Simulation summary

Formula	Space group	System	measured	Functional	Remark	Result
MgZn$_5$O$_6$	Cm	-1.6% biaxial strain in the (001) plane	-	HSE06@PBE	-	calculated direct gap E$_g$,dir 2.820 eV
indium	Pm$\bar{3}$m	-	In (phase not stated): band gap 0 eV (a metal, no gap)	r²SCAN+D4	-	calculated VBM–CBM gap 0.00 eV
Mn$_3$OF$_5$	C2/m	-	-	DFT (r2SCAN)	-	maximum spin magnetic moment on a single atom 4.640 μ_B
Cd3SeTe2	P3m1	-	-	bond-order (force field)	without LO-TO splitting	highest-frequency Γ mode without LO–TO splitting 211 cm⁻¹
BTO	Amm2	-	BaTiO3 (P4mm): electron mass 6.5 m_e	GLLB-SC	-	effective mass of electrons 0.90 m_0
barium antimonate	P$\bar{3}$1m	-	-	DFT (r2SCAN)	-	formation energy from the elements -2.15 eV per atom
Mg$_2$CdZnO$_4$	P3m1	P3m1 order with 20% unlike pairs	-	DFT (PBE)	-	energy relative to the P3m1 ordering with 40% unlike pairs 3.697 meV/atom
ordered MgSe$_{0.25}$Te$_{0.75}$	P$\bar{4}$m2	+1.5% biaxial strain in the (100) plane	-	DFT (PBE)	-	V/N 33.5 A^3/atom
ReLi2Cl6	R-3	-	-	HSEsol	not the ground state	magnetic moment per atom 0.33 μB per atom
ordered InAs$_{0.75}$P$_{0.25}$	P$\bar{4}$3m	+2.4% biaxial strain in the (001) plane	-	DFT (PBE)	doubtful: differences from other cells or methods may come from unequal k-meshes, smearings or other settings; without LO-TO splitting	highest-frequency Γ mode without LO–TO splitting 271 cm⁻¹
nickel digermanide	Cmce	-	-	DFT (PBEsol)	-	calculated VBM–CBM gap 0.00 eV
titania-II	-	-0.5% uniaxial strain along [001]	unstrained TiO2 (rutile, P42/mnm): highest zone-centre phonon 826 cm⁻¹ (single crystal, B2g mode)	DFT (r2SCAN)	without LO-TO splitting	highest-frequency Γ mode without LO–TO splitting 824 cm⁻¹
pseudocubic cadmium indium selenide	-	+1% biaxial strain in the (001) plane	-	DFT (r2SCAN)	-	strain perpendicular to the (001) plane -1.159 %
ordered In$_{0.375}$Sc$_{0.625}$N	P3m1	-	-	DFT (r2SCAN)	-	mass per unit volume 5.056 g/cm^3; average nearest-neighbor distance ⟨d$_{NN}$⟩ 2.158 Å; length of lattice vector a 3.737 Å; lattice parameter c 18.50 Å; Sc-site bond length averaged over the 4 nearest neighbours 2.180 Å
MgZnAsCl	-	two-dimensional crystal, -0.5% biaxial strain in its plane	-	hybrid DFT (HSE06)	doubtful	electron affinity 3.59 eV
ZnSnAl$_4$O$_8$	C2/m	-	-	DFT (PBEsol)	-	effective mass of electrons 0.60 m_0
CaSe$_2$	I4/mmm	+1% uniaxial strain along [001]	-	r²SCAN+rVV10	without LO-TO splitting	highest-frequency Γ mode without LO–TO splitting 265 cm⁻¹
B3 magnesium sulphide	-	-	a = 5.62 Å (zincblende); MgS (Fm-3m): density 2.68 g/cm³ (pycnometry)	DFT (PBEsol)	-	mass per unit volume 2.077 g/cm^3; average nearest-neighbor distance ⟨d$_{NN}$⟩ 2.446 Å; length of lattice vector a 5.649 Å; Mg-site bond length averaged over the 4 nearest neighbours 2.446 Å
La$_2$NiAlO$_6$	P4/mmm	-	-	CHGNet 0.3.0 (machine-learned potential)	without LO-TO splitting	highest-frequency Γ mode without LO–TO splitting 608 cm⁻¹
boron phosphate	P1	-1% biaxial strain in the (001) plane	-	DFT (PBEsol)	-	hole effective mass (harmonic mean over directions) 4.481 m_0; strain energy 1.064 meV/atom; avg. in-plane stress (+ = tension) -1.554 GPa
diiron phosphide	Fm$\bar{3}$m	-	Fe2P (P-62m): volume 11.46 Å³/atom (diffraction)	DFT (PBEsol)	-	V/N 11.4 A^3/atom
ScFeRh	Imma	+3% biaxial strain in the (001) plane	-	PW91	-	magnetic moment per atom 0.81 μB per atom
MoReSSe$_3$	P3m1	-	-	PET-OMat-S (machine-learned potential)	doubtful: it includes the strain energy of another functional's geometry	formation energy from the elements -0.41 eV per atom
ScGa$_4$AlN$_6$	Cm	-	-	DFT (PBE)	without LO-TO splitting	highest-frequency Γ mode without LO–TO splitting 659 cm⁻¹
ordered Cd$_{0.5}$Zn$_{0.5}$Se	P3m1	-2% uniaxial strain along [1-100]	-	DFT (PBEsol)	-	V/N 25.1 A^3/atom
HfVC	P3m1	-	-	DFT (r2SCAN)	-	formation energy from the elements -0.57 eV per atom
SSeSn3Te	P3m1	-	-	DFT-LDA	-	formation energy from the elements -0.48 eV per atom
ordered Ta$_{0.5}$Nb$_{0.5}$P	P$\bar{6}$m2	+2.25% biaxial strain in the (0001) plane	-	revPBE	doubtful	near-Fermi-level density of states (DOS, window half-width ≈ 0.2 eV) 0.215 states/eV per atom
BaSrZrPbO$_6$	F$\bar{4}$3m	-	-	DFT (PBEsol)	-	mass per unit volume 6.937 g/cm^3; average nearest-neighbor distance ⟨d$_{NN}$⟩ 2.251 Å; length of lattice vector a 8.401 Å; Pb-site bond length averaged over the 6 nearest neighbours 2.139 Å
Ga4Al2P5Sb	Cm	+1.6% biaxial strain in the (010) plane, other dimensions held	-	vdW-DF-C09	doubtful	effective mass of electrons 0.15 m_0
MgCd$_2$ZnTe$_4$	Pm	at 3 GPa	-	GLLB-SC	-	calculated direct gap E$_g$,dir 2.016 eV
K$_2$Ag$_2$SeTe	P4mm	+2% biaxial strain in the (001) plane	-	DFT (PBE)	-	V/N 30.0 A^3/atom